Simulation summary

PbSnSSe (No. 160) | PET-OMAD-S (machine-learned potential) | mean atomic volume: 26.0 Å³ per atom
TiZrN2O (No. 8), at 5 GPa | CHGNet 0.3.0 (machine-learned potential) | mean atomic volume: 11.0 Å³ per atom
PdNiSi2 (No. 11) | SevenNet-l3i5 (machine-learned potential) | mean atomic volume: 13.7 Å³ per atom
dicalcium ruthenate (No. 64), -1% biaxial strain in the (001) plane | PET-OMat-S (machine-learned potential) | mean atomic volume: 12.6 Å³ per atom [observed: unstrained Ca2RuO4 (Pbca): volume 12.69 Å³/atom (diffraction)]